DFT results

With DFT (PBE), we obtain for O3-ScNaO2 (remark: without LO-TO splitting) a highest Γ-point phonon frequency of 518 1/cm.

In experiments on VTl3Se4 (I-43m), the highest zone-centre phonon is 366 cm⁻¹ (at 300 K, by Raman spectroscopy). Calculations on VTl3Se4 [I-43m, no. 217] with DFT (PBE) (remark: without LO-TO splitting) yield a highest Γ-point phonon frequency of 361 1/cm.

Calculations on ZrSiC2 [Pm, no. 6] with PET-OMAD-S (machine-learned potential) (remark: without LO-TO splitting) yield a highest Γ-point phonon frequency of 845 1/cm.

With MACE-MPA-0 (machine-learned potential), we obtain for ordered Sr0.5Ca0.5NbO3 [P4/mmm, no. 123] (remark: without LO-TO splitting) a highest Γ-point phonon frequency of 620 1/cm.

In the lab, AlN (F-43m) shows a highest zone-centre phonon of 646 cm⁻¹ (film, infrared spectroscopic ellipsometry). With MEAM (force field), we obtain for wurtzite AlN [P63mc, no. 186] (-1.5% isotropic strain within the (0001) plane) (remark: without LO-TO splitting) a highest Γ-point phonon frequency of 833 1/cm.

Calculations on YAgS2O8 [Amm2] with MACE-MPA-0 (machine-learned potential) (remark: without LO-TO splitting) yield a highest Γ-point phonon frequency of 1106 1/cm.

Calculations on In2Ru3Mn3C2 [P-4m2, no. 115] with MACE-MPA-0 (machine-learned potential) (remark: without LO-TO splitting) yield a highest Γ-point phonon frequency of 492 1/cm.

Calculations on WLaKO4 [I4mm, no. 107] with MACE-MPA-0 (machine-learned potential) (remark: without LO-TO splitting) yield a highest Γ-point phonon frequency of 582 1/cm.

Calculations on Pt3Li [Pm-3m] with DFT (PBEsol) (remark: without LO-TO splitting) yield a highest Γ-point phonon frequency of 385 1/cm.

With MACE-MPA-0 (machine-learned potential), we obtain for Zn2CdMg3Se6 [P3m1, no. 156] (remark: without LO-TO splitting) a highest Γ-point phonon frequency of 309 1/cm.

With GFN1-xTB (tight binding), we obtain for ReMo3S8 [Imm2, no. 44] (remark: doubtful: it relaxed to a cell whose proportions differ from the given one's by over 8%; without LO-TO splitting) a highest Γ-point phonon frequency of 401 1/cm.

Calculations on SiGe9 [Imm2] with GFN1-xTB (tight binding) (remark: without LO-TO splitting) yield a highest Γ-point phonon frequency of 308 1/cm.

Experiment gives unstrained GeTe (rhombohedral ferroelectric, R3m) a highest zone-centre phonon of 127 cm⁻¹ (Raman scattering). With MACE-MPA-0 (machine-learned potential), we obtain for alpha-GeTe (-2.4% isotropic strain within the (0001) plane) (remark: without LO-TO splitting) a highest Γ-point phonon frequency of 155 1/cm.

Calculations on ordered Hg0.5Zn0.5S0.5Se0.5 [R3m, no. 160] with optB88-vdW (remark: without LO-TO splitting) yield a highest Γ-point phonon frequency of 285 1/cm.

As measured, unstrained Ge (Fd-3m) has a highest zone-centre phonon of 301 cm⁻¹ (Raman spectroscopy). Calculations on 4H-Ge (-1.5% isotropic strain within the (10-10) plane) with PET-MAD-S 1.6 (machine-learned potential) (remark: without LO-TO splitting) yield a highest Γ-point phonon frequency of 298 1/cm.

Calculations on LuBaO2I [Cmcm, no. 63] with DFT (PBEsol) (remark: doubtful; without LO-TO splitting) yield a highest Γ-point phonon frequency of 592 1/cm.

With PET-OMAD-S (machine-learned potential), we obtain for Li9Ge4 [P63/mmc, no. 194] (remark: without LO-TO splitting) a highest Γ-point phonon frequency of 428 1/cm.

With optB88-vdW, we obtain for CdI2-type HfSe2 (remark: without LO-TO splitting) a highest Γ-point phonon frequency of 209 1/cm.

With DFT (PBEsol), we obtain for Hf2LaKO6 [Amm2, no. 38] (remark: without LO-TO splitting) a highest Γ-point phonon frequency of 781 1/cm.

With PET-MAD-S 1.6 (machine-learned potential), we obtain for ordered Ge0.5Si0.5O2 [Cmmm, no. 65] (+1% strain applied along the [010] axis) (remark: without LO-TO splitting) a highest Γ-point phonon frequency of 878 1/cm.

Calculations on a sheet of HfNBr with PET-OMat-S+D3(BJ) (machine-learned potential) (remark: without LO-TO splitting) yield a highest Γ-point phonon frequency of 678 1/cm.

Calculations on rock-salt BiLu [Fm-3m, no. 225] (+0.8% strain applied along the [111] axis) with WC (remark: without LO-TO splitting) yield a highest Γ-point phonon frequency of 121 1/cm.

As measured, unstrained ZnS (F-43m) has a highest zone-centre phonon of 278 cm⁻¹ (at 16 K, by Raman scattering). With Stillinger-Weber (force field), we obtain for wurtzite ZnS (+0.75% strain applied along the [0001] axis) (remark: without LO-TO splitting) a highest Γ-point phonon frequency of 473 1/cm.

With DFT (PBE), we obtain for ordered HgS0.5Se0.5 [P3m1, no. 156] (remark: without LO-TO splitting) a highest Γ-point phonon frequency of 224 1/cm.